1. orthorhombic indium aluminum arsenide (InAl2As3) in Imm2, orthorhombic, at p = 1 GPa: HSE06 theoretical band gap 2.0 eV
2. β-Al2O5Ti in Cmcm, orthorhombic, ε_[001] = -2%, uniaxial: HSE06 theoretical band gap 4.7 eV
3. Ga5AsSb4 in Cm, on the lattice of In5AsSb4: HISS+SOC (remark: doubtful: so small a gap may close between the k-points) theoretical band gap 0.0 eV [expt.: unstrained GaAs0.2Sb0.8 (alloy, F-43m): band gap = 0.68 eV (polycrystal, 300 K, optical)]
4. W in Im-3m: HSE06 theoretical band gap 0.0 eV [expt.: band gap = 0 eV (a metal, no gap)]
5. cubic Pt3Zr: r2SCAN-L theoretical band gap 0.0 eV
6. tetragonal Mo-Ru-Ni compound MoRuNi2 in I4/mmm, tetragonal: PBEsol theoretical band gap 0.0 eV
7. orthorhombic La-Cu-Zn compound LaCu2Zn2 in Fmmm, orthorhombic: TM theoretical band gap 0.0 eV
8. rhombohedral Al2As4In5Sb3 in R3m, rhombohedral: r2SCAN theoretical band gap 0.0 eV